DFT results

According to r²SCAN+rVV10, Cs3AuIBr (P21/m) has a Br 4p PDOS per atom integrated over occupied states of 5.8 and a centroid of the occupied Br 4p PDOS (E_VBM = 0) of -4.13 eV.
According to r²SCAN+rVV10, K2MoS4 (Pnma) has a conduction-band effective mass along b of 0.62 mₑ, an electron effective mass along c of 1.4 mₑ and an a-axis electron effective mass of 1.8 mₑ.
At the HSE06 level, TlCrP2Se7 (C2) shows a calculated band gap of 2.16 eV.
According to r²SCAN+rVV10, BaLaGaSe4 (P2_1/m) has a magnitude of the La quadrupole coupling constant of 46.5 MHz, a highest-frequency La NQR line of 8.94 MHz, an EFG Vzz (Ga) of -1.15 ×10²¹ V/m², a Ga-site field-gradient asymmetry parameter of 0.20, a magnitude of the Ga quadrupole coupling constant of 4.74 MHz and a highest-frequency Ga NQR line of 2.39 MHz.
At the r²SCAN+U level, Bi6FeNb3O18 (P1) shows an elastic stiffness C45 of 0.9 GPa, an elastic stiffness C46 of -1.0 GPa and an elastic stiffness C56 of -1.6 GPa.
At the r2SCAN level, ErVB4 (Pbam) shows an elastic stiffness C11 of 517 GPa, an elastic stiffness C12 of 81.0 GPa, an elastic stiffness C13 of 101 GPa, an elastic stiffness C22 of 518 GPa, an elastic stiffness C23 of 110 GPa and an elastic stiffness C33 of 382 GPa.
According to r²SCAN+rVV10, Ca2YbSb2 (P-3m1) has an Yb 5d PDOS per atom integrated over occupied states of 1.6, an Yb 4f PDOS per atom integrated over occupied states of 13.9, a centroid of the occupied Yb 4f PDOS (E_VBM = 0) of -0.17 eV, a Sb 5s PDOS per atom integrated over occupied states of 1.6, a centroid of the occupied Sb 5s PDOS (E_VBM = 0) of -9.50 eV and a Sb 5p PDOS per atom integrated over occupied states of 4.6.
At the r2SCAN level, Ti4WGa3 (I4/mmm) shows a N(EF) of 0.59 per eV per atom.
At the r2SCAN level, copper uranate (P2_1/c) shows an energy separation to the next valence band of the same spin of 0.02 eV.
According to r2SCAN, Na2CuRhO4 (P2/m) has a site-projected magnetic moment of Cu of 0.91 μB and a site-projected magnetic moment of Rh of 0.17 μB.
At the r2SCAN level, Na2SnS2F2 (C2/m) shows a hole eff. mass (b direction) of 0.25 mₑ, a hole mass 10° off [10−1] of 4.8 mₑ and a hole mass 28° off [101] of 14 mₑ.
At the r²SCAN + spin-orbit coupling level, Ba2Ag8Se7 (Pmn21) shows a VB spin splitting of 0.00 meV, a valence-band linear Rashba/Dresselhaus spin-splitting coefficient of 0.06 eV Å and a conduction band spin-splitting energy of 0.00 meV.
At the r2SCAN level, Ta4MoS8 (P63/mmc) shows a formation enthalpy of -1.20 eV per atom.
According to r2SCAN, yttrium indium oxide (R-3c) has a V/N of 13.2 Å^3/atom. When YInO3 (P63cm) is measured, the volume is 13.86 Å³/atom (diffraction).
According to r2SCAN, Ca2Cu4Si3P (P4mm) has an EFG Vzz (P) of 2.86 ×10²¹ V/m² and a P-site field-gradient asymmetry parameter of 0.00.
According to r²SCAN+rVV10 shifted to the HSE06 gap, C15H13NO (Cc) has a long-wavelength limit of the optical refractive index n∞ of 1.86, an electronic dielectric constant of 3.46, a real refractive index (589 nm) of 1.94, an optical birefringence (λ → ∞) of 0.360, a refractive-index anisotropy at 589 nm of 0.449 and a V-number of 14.